First-principles data

Crystal; Space group; System; Method; Remark; Result; experiment
(100) hafnium germanate surface; Cmmm, #65; film 6.5 angstroms in thickness; PBE0@PBE; -; VBM depth below vacuum 9.74 eV; -
(110) ordered Sc₀.₆Ga₀.₄N surface; I4/mmm, #139; film 4.4 angstroms in thickness; DFT (PBE); -; E_vac − E_CBM 3.07 eV; -
GeCrTe₃; -; sheet; DFT (PBE); -; E_vac − E_CBM 4.60 eV; -
indium(II) sulfide; P6₃/mmc, #194; sheet, 2L; DFT (PBEsol); -; E_vac − E_CBM 4.76 eV; -
LaScTe₃; P3m1, #156; sheet, 1L; PET-MAD-S 1.6+D3(BJ) (machine-learned potential); -; cleaving energy 0.26 J/m2; -
Ta₃GeSi₅; -; (001) film, ~13 Å thick ({0001} of the parent hexagonal lattice), outermost Si replaced by Sn; DFT (r2SCAN); -; electron work function 4.28 eV; -
(10-10) InGaO₃ II surface; -; film 8.6 angstroms in thickness; DFT (PBEsol); -; calculated direct band gap 1.302 eV; bulk InGaO3 (β-Ga2O3 type, C2/m): band gap = 3.3 eV (approximate)
Fe₂HfO₄; Fd-3m, #227; -; MACE-MPA-0 (machine-learned potential); -; average volume per atom 12.6 Å³/atom; -
ZrSnS₄; P2/m, #10; sheet, 1L; PBE+D3(BJ); doubtful: the gap is so narrow that the bands may be inverted; effective mass of electrons 0.36 mₑ; -
In3GaO6; R3; -; DFT (PBEsol); -; "lattice parameter along the a axis 5.387 Å; c-axis lattice parameter 14.22 Å"; -
MnZn; Pm-3m, #221; -; DFT (PBEsol); -; average volume per atom 12.7 Å³/atom; volume = 14.47 Å³/atom (diffraction)
(100) CrB-type calcium monosilicide surface; -; film 4.5 angstroms in thickness; DFT (PBEsol); -; surface energy γ 1.11 J/m2; -
C11b tungsten silicide; -; -; MACE-MPA-0 (machine-learned potential); -; average volume per atom 13.5 Å³/atom; volume = 13.48 Å³/atom (diffraction)
WSiC₂; R3m, #160; C-site P (PC) (3-fold site), P doping level: 25%; DFT (r2SCAN); -; electronic DOS in a window of about ±0.4 eV centered on the Fermi energy 0.468 states/eV per atom; -
PbSi₃C₃Sn; -; C-site P (PC) (site 1 of 3) in a sheet, P doping level: 16.7%; DFT (r2SCAN); doubtful; electronic DOS in a window of about ±0.4 eV centered on the Fermi energy 0.100 states/eV per atom; -
TaNbAsP; Imm2; (010) surface, 5.1 Å film; DFT (PBE); doubtful: it includes the strain energy of another functional's geometry; surface energy γ 2.53 J/m2; -
NbWS₄; Pmmn, #59; sheet, 2L; DFT (PBE); -; electron work function 5.97 eV; -
galena (PbS); Fm-3m; -; DFT (PBE); -; average volume per atom 27.1 Å³/atom; volume = 25.86 Å³/atom (120 K, diffraction)
(100) NaAlGe surface; P4/nmm, #129; film 8.4 angstroms in thickness; PET-MAD-S 1.6 (machine-learned potential); -; surface energy γ 0.62 J/m2; -
MoP2; Cmc21; (010) surface, 22.3 Å film; revPBE; -; electron work function 4.71 eV; -
LiNiGa2; Fm-3m; -; DFT (r2SCAN); -; lattice parameter along the a axis 5.837 Å; -
(010) PdSeS surface; P2₁/c, #14; film 11.5 angstroms in thickness; DFT (PBE); doubtful: it includes the strain energy of another functional's geometry; surface energy γ 0.49 J/m2; -
strontium; -; (311) film, ca. 8 Å thick, outermost strontium exchanged for lead; rSCAN; -; calculated band gap 0.00 eV; -
(010) RuNi₃N surface; C2/m, #12; film 5.9 angstroms in thickness; DFT (PBE); -; electron work function 4.85 eV; -